Simulation summary

In experiments on unstrained CaCO3 (calcite, R-3c), a = 4.989, c = 17.08 Å (X-ray powder diffraction) and the density is 2.72 g/cm³ (from specific gravity). calcite calcium carbonate ((0001)-plane biaxial strain: +0.8%) was studied in r2SCAN, where its a-axis length equals 5.061 Å, its length of lattice vector c equals 16.77 Å, its mass per unit volume equals 2.680 g/cm^3, its ⟨d_NN⟩ equals 1.508 Å, its shortest O–X distance (X in the first shell) equals 1.292 Å and its first-shell O bond distance (max.) equals 1.292 Å. AlGaCo2 (P4/mmm) ((110)-plane biaxial strain: +1%) was studied in PBE, where its a-axis length equals 2.880 Å, its length of lattice vector c equals 5.799 Å, its mass per unit volume equals 7.407 g/cm^3, its ⟨d_NN⟩ equals 2.484 Å, its shortest Co–X distance (X in the first shell) equals 2.482 Å and its first-shell Co bond distance (max.) equals 2.518 Å. Experimentally, unstrained Cu3AsSe4 (I-42m) has a = 5.57, c = 10.957 Å (298 K) and a density of 5.74 g/cm³ (298 K, pycnometric). Within PBEsol, famatinite-type Cu3AsSe4 (uniaxial strain ∥ [001]: +0.75%) is found to have an a-axis length of 5.523 Å, a length of lattice vector c of 11.06 Å, a mass per unit volume of 5.723 g/cm^3, a ⟨d_NN⟩ of 2.377 Å, a shortest Se–X distance (X in the first shell) of 2.361 Å and a first-shell Se bond distance (max.) of 2.473 Å. PdCrSc2Si3 (Pnma) was studied in PBE, where its a-axis length equals 11.24 Å, its b-axis lattice constant equals 3.852 Å and its length of lattice vector c equals 10.57 Å. As measured, Cr (Im-3m) has a = 2.88 Å and a density of 7.1 g/cm³ (bcc, 293 K). Within PBE, bcc chromium (remark: doubtful) is found to have an a-axis length of 2.845 Å, a mass per unit volume of 7.496 g/cm^3 and a ⟨d_NN⟩ of 2.464 Å. Within PBE, a nanosheet of SnS2 (tin disulfide) is found to have an a-axis length of 3.699 Å, a ⟨d_NN⟩ of 2.597 Å and an out-of-plane distance between the outermost atoms of 2.958 Å. SnTiPb2O6 (P4/mmm) was studied in PBEsol, where its a-axis length equals 4.010 Å, its length of lattice vector c equals 7.967 Å, its mass per unit volume equals 8.774 g/cm^3 and its ⟨d_NN⟩ equals 2.131 Å. Within PBEsol, SnSi3O8 (Pmmm) ((001)-plane biaxial strain: -1%) is found to have an a-axis length of 2.788 Å, a b-axis lattice constant of 6.098 Å, a length of lattice vector c of 6.230 Å, a mass per unit volume of 5.189 g/cm^3, a ⟨d_NN⟩ of 1.792 Å and a shortest Si–X distance (X in the first shell) of 1.694 Å. Fe3MoLi4P4 (Amm2) was studied in PBE, where its a-axis length equals 3.678 Å, its b-axis lattice constant equals 7.500 Å, its length of lattice vector c equals 12.27 Å, its mass per unit volume equals 4.073 g/cm^3 and its ⟨d_NN⟩ equals 2.383 Å. Within PBE, SnSi6C7 (I-4m2) is found to have an a-axis length of 3.161 Å, a length of lattice vector c of 31.47 Å, a mass per unit volume of 3.921 g/cm^3, a ⟨d_NN⟩ of 1.923 Å, a shortest C–X distance (X in the first shell) of 1.891 Å and a first-shell C bond distance (max.) of 2.130 Å. In experiments on Tl2SiF6 (Fm-3m), a = 8.6 Å (J1_1 (K2PtCl6 type), diffraction) and the density is 5.72 g/cm³. Tl2SiF6 (Fm-3m) was studied in r2SCAN, where its a-axis length equals 8.442 Å, its mass per unit volume equals 6.082 g/cm^3 and its ⟨d_NN⟩ equals 1.991 Å. Within r2SCAN, AgIn (P3m1) (+1.6% biaxial strain in the (0001) plane) is found to have an a-axis length of 3.271 Å, a length of lattice vector c of 18.40 Å, a mass per unit volume of 8.678 g/cm^3, a ⟨d_NN⟩ of 2.926 Å, a shortest In–X distance (X in the first shell) of 2.944 Å and a first-shell In bond distance (max.) of 3.271 Å.